monoclinic Na3Ca2NpS6 in C2/m, #12; HSE06; calculated band gap 1.9 eV
rhombohedral BaPd(PO4)2 in R-3, #148; r²SCAN; calculated band gap 2.0 eV
BaTi2O5 in C2; GW (G₀W₀@r2SCAN); calculated band gap 4.1 eV; vs experimental value: band gap 3.4 eV (single crystal, optical absorption edge)
orthorhombic Al2O3 in Pna21, #33; HSE06; calculated band gap 7.0 eV; vs experimental value: Al2O3 (phase not stated): band gap 9.0 eV (approximate)